Within PBE+D3(BJ), AgORb (space group I4/mmm) (at the lattice parameters of CsAgO) is found to have an electron band mass of 0.57 m0.
Fe2IrNiO6 (space group P-1) was studied in PBE+U, where its largest single-site spin moment (m_max) equals 4.220 Bohr magnetons.
Within DFT-PBEsol, MgS2Zn (space group P-4m2) is found to have a density of 3.066 g/cc, a mean distance to the closest neighbouring atom of 2.371 angstrom, a lattice constant a of 3.879 angstrom, a cell parameter along the c axis of 11.07 angstrom and an average distance from the S site to its 4 nearest neighbors of 2.384 angstrom.
Within DFT-PBE, 2H-CSi is found to have an average ε∞ of 7.019, a static refractive index n(0) averaged over directions of 2.649 and an extraordinary minus ordinary refractive index of 0.069. Experimentally, it has an electronic permittivity of 6.51 (2H, in the basal plane) and a refractive index of 2.6686 (2H, at 500 nm). Experimentally, CSi (phase not stated) has a size of the birefringence of 0.043 (single crystal, at 589 nm).
CGe3Si2 (space group P3m1) was studied in PET-OMat-S (machine-learned potential), where its lowest optical phonon frequency at Γ (imaginary shown as negative) equals 68.44 1/cm.
Within MACE-MPA-0 (machine-learned potential), chalcopyrite CdP2Sn (space group I-42d) is found to have a formation energy per atom of -0.11 eV/atom. Measurements on it find a formation enthalpy of -89.8 kJ/mol.
reidite (O4SiZr) (space group I41/a) (biaxially strained by +2% in the (100) plane, cell otherwise fixed) was studied in DFT-PBEsol, where its lowest optical phonon frequency at Γ (imaginary shown as negative) equals 181.4 1/cm, its average ε∞ equals 4.631 and its static refractive index n(0) averaged over directions equals 2.152. Experiment gives unstrained O4SiZr (zircon, I41/amd) an electronic permittivity of 3.84 (at optical frequencies, approximate) and a refractive index of 1.926 (at 589 nm, natural mineral).
CaMgFeH6 (space group F-43m) (-1.5% biaxial strain in the (110) plane) was studied in HSEsol, where its computed lowest direct bandgap equals 3.917 eV.
Within DFT-HSE06, zinc-blende AlP (biaxially strained by +1.6% in the (001) plane, cell otherwise fixed) is found to have a computed electronic band gap of 2.31 eV. When unstrained AlP (sphalerite, F-43m) is measured, the band gap is 2.5 eV (298 K).
Within DFT-PBEsol, rock-salt SeSr (space group Fm-3m) ([001] axis strained uniaxially by +2.4%) is found to have a static dielectric constant κ of 12.0. When unstrained SeSr (Fm-3m) is measured, the static permittivity is 8.5.
Hf7O16Sr2 (space group R-3) (ε_biax = -1.5% in the (0001) plane) was studied in DFT-PBE, where its out-of-plane strain normal to (0001) equals 1.149 %.
BaF6Sn (space group R-3) was studied in DFT-PBE, where its average volume per atom equals 23.2 Å³/atom.
pyrophanite (MnO3Ti) (space group R-3) (ε_biax = -3% in the (0001) plane) was studied in AM05, where its net magnetization equals 0.00 Bohr magnetons per atom.
AsIn3P2 (space group Imm2) was studied in DFT-PBEsol, where its bulk elastic modulus equals 63 GPa.
TiSiO4 (space group P321) was studied in optB88-vdW, where its computed electronic band gap equals 3.68 eV.
Within DFT-r2SCAN, wurtzite CdTe (space group P63mc) is found to have an average volume per atom of 35.1 Å³/atom. Experimentally, CdTe (F-43m) has a volume of 34.01 Å³/atom (diffraction).
Al4InN6Sc (space group Cm) was studied in DFT-PBE (remark: doubtful: it includes the strain energy of another functional's geometry), where its formation energy per atom equals -1.16 eV/atom.
PbS2Se2Ti (space group P3m1) (ε_biax = +1.5% in the (0001) plane) was studied in rev-vdW-DF2, where its lattice constant a equals 3.737 angstrom, its cell parameter along the c axis equals 11.67 angstrom, its density equals 5.612 g/cc, its mean distance to the closest neighbouring atom equals 2.626 angstrom, its minimum first-shell distance around Ti equals 2.473 angstrom and its maximum distance from Ti to its first-shell neighbors equals 2.636 angstrom.
Within PET-OMat-S (machine-learned potential), InGa2As2Sb (space group I-4m2) is found to have an average volume per atom of 27.8 Å³/atom.
rock-salt CHf (space group Fm-3m) was studied in WC, where its Voigt-Reuss-Hill Poisson ratio ν_VRH equals 0.201, its polycrystalline longitudinal sound velocity equals 6.307 km/s, its vt (polycrystal) equals 3.857 km/s and its θD from the mean sound velocity equals 549.0 K. In experiments on it, the Poisson's ratio is 0.17 (rock salt) and the Debye temperature is 549 K (calorimetric, per gram-atom basis, average or preferred value, low-temperature heat capacity).
AlGa2N3 (space group Imm2) ([010] axis strained uniaxially by -1%) was studied in HSE06@PBE, where its computed lowest direct bandgap equals 3.828 eV. Experiment gives AlGa2N3 (alloy, P63mc) a band gap of 4.09 eV (film, photoluminescence peak).
Within DFT (LDA), CuO3Ta (space group R-3c) (at 6 GPa) is found to have an average volume per atom of 10.4 Å³/atom.
Cu2NiRu (space group Cm) was studied in DFT-PBE, where its lattice constant a equals 9.435 angstrom, its unit-cell edge length b equals 2.536 angstrom, its cell parameter along the c axis equals 4.582 angstrom, its density equals 9.693 g/cc, its mean distance to the closest neighbouring atom equals 2.530 angstrom and its β (conventional cell) equals 116.3 °.
Within MACE-MPA-0 (machine-learned potential), B2PbS7Sc2 (space group R32) is found to have an average volume per atom of 29.5 Å³/atom.
V3NbC4 (space group Cmmm) was studied in DFT-r2SCAN, where its density equals 6.382 g/cc, its mean distance to the closest neighbouring atom equals 2.097 angstrom, its lattice constant a equals 5.995 angstrom, its unit-cell edge length b equals 8.481 angstrom, its cell parameter along the c axis equals 3.007 angstrom and its average distance from the V site to its 6 nearest neighbors equals 2.107 angstrom.
cubic perovskite CsCaCl3 (space group Pm-3m) was studied in DFT (LDA), where its computed lowest direct bandgap equals 5.398 eV.
Within DFT-HSE06, Li2NbO6Ta (space group P4/m) is found to have a computed lowest direct bandgap of 3.732 eV.
Within rev-vdW-DF2, Ge2Sb2SnTe6 (space group R3m) is found to have a DOS near EF (about ±0.4 eV) of 0.212 states/eV per atom.
CsO (space group Fm-3m) (at 1 GPa) was studied in DFT-PBE, where its average volume per atom equals 25.5 Å³/atom. In experiments on CsO (Immm) at ambient pressure, the volume is 26.11 Å³/atom (diffraction).
Within DFT-PBEsol, a 2D sheet of C (uniaxially strained in-plane by +4%, normal to a shortest lattice vector, remaining dimensions unchanged) (remark: doubtful; without LO-TO splitting) is found to have a highest Γ-point phonon frequency of 1507 1/cm.
AsCdPd5 (space group P4/mmm) ([001] axis strained uniaxially by -0.75%) was studied in DFT-PBE, where its average volume per atom equals 16.6 Å³/atom.
Within HSEsol, BaSrZr2O6 (space group Pmm2) (-1.5% biaxial strain in the (001) plane) is found to have a computed electronic band gap of 4.84 eV.